When RuCuAl2 [Cmme] (+2.4% uniaxial strain along [100]) is calculated with MACE-MPA-0 (machine-learned potential), the total energy per atom referenced to zero strain is 6.710 meV atom⁻¹ and the axial stress under uniaxial loading (tensile positive) is 6.369 GPa.
We ran MACE-MPA-0 (machine-learned potential) on CuGa2SiN4 [#187] and found that its lowest zone-center optical phonon frequency (negative if imaginary) is -110.2 cm-1.
When Ga3P2As [P-4m2] (+1.5% uniaxial strain along [100]) is calculated with GFN1-xTB (tight binding), the atomic volume is 23.1 Å³/atom.
When TiAl [#187] is calculated with SevenNet-l3i5 (machine-learned potential), the E_f is -0.29 eV per atom. As measured, TiAl (P4/mmm) has a formation enthalpy of -0.3638 eV/atom.
When ScTaP2 [#194] is calculated with PET-MAD-S 1.6 (machine-learned potential), the G_H is 77.20 GPa, the isotropic Young's modulus in the Voigt–Reuss–Hill (VRH) scheme is 194.7 GPa, the elastic tensor component C11 is 229.2 GPa, the elastic tensor component C12 is 82.11 GPa, the elastic tensor component C13 is 101.0 GPa and the elastic tensor component C33 is 194.9 GPa.
When GeSc2Se2Te2 [P1] is calculated with TPSS (remark: doubtful: it includes the strain energy of another functional's geometry), the relative energy vs. Imm2 ordering is 28.92 meV atom⁻¹.
When B2 AuZn is calculated with DFT (PBE), the atomic volume is 16.1 Å³/atom. In experiments on it, the volume is 15.48 Å³/atom (diffraction).
When HgZnS2 [P63mc] is calculated with Stillinger-Weber (force field), the atomic volume is 22.3 Å³/atom.
We ran DFT (r2SCAN) on PbSn4Te5 [#139] and found that its E_f is -0.31 eV per atom.
When an ultrathin sheet of HfSSe (using the MoSSe cell parameters) is calculated with DFT (PBE), the N(E) within ~0.2 eV of E_F is 0.439 states/eV per atom.
We ran LAK on Sr3HfMn2O9 [#123] (remark: not the ground state) and found that its N(E) within ~0.4 eV of E_F is 0.211 states/eV per atom, its spin polarization near E_F is 1.34 % and its maximum site-projected spin moment is 2.883 μ_B.
We ran DFT (PBE) on RbLaHf2O6 [#123] and found that its E_f is -3.28 eV per atom.
When LuTaO4 [#115] is calculated with revPBE, the theoretical energy gap is 2.20 eV.
When Mg2PBr [#156] is calculated with DFT (PBE) (remark: doubtful), the hole effective mass (harmonic mean over directions) is 0.400 m0.
When ordered Cs0.5K0.5Cl [#166] (P = 4 GPa) is calculated with GW (G0W0@PBEsol), the theoretical E_g^dir is 8.012 eV.
When Ni6MgAlC2 [#123] (P = 5 GPa) is calculated with DFT (PBE), the atomic volume is 10.7 Å³/atom.
When Ag3Cu2NiSn2 [Pm] is calculated with PET-OMat-S (machine-learned potential), the lowest zone-center optical phonon frequency (negative if imaginary) is 47.45 cm-1.
We ran DFT (PBE) on Pd6GeSi2 [#189] (remark: doubtful: it includes the strain energy of another functional's geometry) and found that its E_f is -0.57 eV per atom.
We ran DFT (PBE) on PbYGaO4 [#107] and found that its atomic volume is 13.7 Å³/atom.
When HfZrO4 [P-4m2] (+3.38% shear strain between [110] and [001]) is calculated with AM05, the average electron effective mass is 0.82 m0.
When GeSi2N4 [#6] (uniaxial [100] strain of +3%, laterally clamped) is calculated with DFT (PBEsol), the average nearest-neighbor distance is 1.771 Å, the minimum first-shell coordination distance d_min of Ge is 1.809 Å and the first-shell Ge bond distance (max.) is 1.861 Å.
When ZrNbO4 [P21212] (on the lattice of ZrTiO4) is calculated with DFT (r2SCAN) (remark: doubtful: a missing or small moment may come from starting with too little spin, or none), the N(E) within ~0.4 eV of E_F is 0.503 states/eV per atom.
We ran SevenNet-l3i5+D3(BJ) (machine-learned potential) on ordered InTe0.25Se0.5S0.25 [#156] and found that its bulk modulus is 23 GPa.
When Be5Sc [#191] is calculated with DFT (PBEsol), the ρ is 2.433 g cm⁻³, the average nearest-neighbor distance is 2.252 Å, the lattice parameter a is 4.495 Å, the cell length c is 3.512 Å and the mean Sc-site bond distance (CN = 18) is 2.766 Å. Measurements on it find a density of 2.381 g/cm³ (X-ray density) and a = 4.55, c = 3.5 Å (CaCu5 type).